At the HSE level, a neutral Ti-on-Ta antisite in Ti5TaSb2 (P-4m2) (32-atom cell) shows a DOS near EF (about ±0.4 eV) of 1.104 states/eV per atom.

At the HSE level, the neutral O interstitial in monoclinic Hf6CN5 (No. 10) (supercell size: 24 atoms) shows a DOS near EF (about ±0.4 eV) of 0.154 states/eV per atom.

According to r²SCAN, Ca substituting for Sc (site 1 of 2) in YSc3Sb4 (Cmmm) (1 in 12) has a cell parameter a of 8.482 Å, a b-axis length of 11.99 Å, a c lattice constant of 4.243 Å, an average distance from the impurity site to the 6 nearest atoms of 3.040 Å and a volume change per atom of 1.442 %.

According to HSE, 2H delafossite silver aluminium oxide has a cell volume per atom of 11.0 A^3/atom. When AgAlO2 (P63/mmc) is measured, the volume is 11.09 Å³/atom (diffraction).

At the HSE level, the (11-20) facet of trigonal MoCrC (No. 156) (7.3 Å slab) (remark: doubtful: it includes the strain energy of another functional's geometry) shows a surface formation energy of 3.29 J/m^2.

According to r²SCAN, In3Ga2P4Sb (Cm) has a formation energy from the elements of -0.36 eV per atom.

At the MACE-MPA-0 (machine-learned potential) level, hexagonal Ti2AlN (No. 194) shows a cell volume per atom of 13.2 A^3/atom.

According to HSE, the (001) facet of orthorhombic CrIr3 (No. 59) (9.3 Å slab) has a computed band gap Eg of 0.00 eV.